Computed values

Q: What does PET-OMat-S (machine-learned potential) give for Fe2S3N (space group No. 12) (C2/m order with 50% unlike pairs)?
A: The volume is 12.0 A^3/atom.

Task: estimate the DFT (PBEsol) result for Au8Zn2Tl (space group No. 12).
Answer: volume 17.5 A^3/atom

Task: estimate the DFT (r2SCAN) result for IrCuO3 (space group No. 12).
Answer: volume 11.3 A^3/atom

Task: estimate the PET-OMat-S (machine-learned potential) result for Ti5Pt4NiGe5 (space group R3m) (at 3 GPa).
Answer: volume 17.1 A^3/atom

Task: estimate the r²SCAN+D3(BJ) result for Sb (space group No. 166).
Answer: volume 32.3 A^3/atom
In the lab, Sb (Pm-3m) shows a volume of 31.55 Å³/atom (diffraction).

Task: estimate the hybrid DFT (HSE06) result for BaSbO3 (space group No. 221) (at 2 GPa).
Answer: volume 14.9 A^3/atom

Task: estimate the hybrid DFT (HSE06) result for CaCl2-type SnO2 (space group Pnnm).
Answer: volume 12.1 A^3/atom
As measured, SnO2 (P42/mnm) has a volume of 11.91 Å³/atom (diffraction).

Q: What does DFT (LDA) give for Fe4CoPd2Ni (space group I4/mmm)?
A: The volume is 11.6 A^3/atom.

Q: What does DFT (r2SCAN) give for CuC2N3 (space group Pnma)?
A: The volume is 13.6 A^3/atom.

Task: estimate the PET-OMat-S (machine-learned potential) result for Eu2CdAsSb (space group No. 36).
Answer: volume 30.1 A^3/atom

Task: estimate the PET-OMat-S (machine-learned potential) result for Al4ZrTi2O12 (space group R-3) (-1.5% uniaxial strain along [11-20]).
Answer: volume 10.0 A^3/atom

Q: What does rev-vdW-DF2 give for SnTe2 (space group No. 186) (-3% biaxial strain in the (0001) plane) (remark: doubtful: it relaxed to a cell whose proportions differ from the given one's by over 8%)?
A: The volume is 30.6 A^3/atom.

Q: What does DFT (PBEsol) give for Lu2OS2 (space group P21/c) (at 10 GPa)?
A: The volume is 16.3 A^3/atom.

Task: estimate the DFT (r2SCAN) result for HgV2O6 (space group No. 38).
Answer: volume 17.8 A^3/atom
As measured, HgV2O6 (Pbca) has a volume of 11.81 Å³/atom (diffraction).

Task: estimate the SevenNet-l3i5 (machine-learned potential) result for VCoSi (space group No. 166).
Answer: volume 13.5 A^3/atom
Experimentally, VCoSi (Pnma) has a volume of 12.23 Å³/atom (293 K, diffraction).

Q: What does rVV10 give for CdSnO2 (space group Pmm2) (at 8 GPa)?
A: The volume is 15.6 A^3/atom.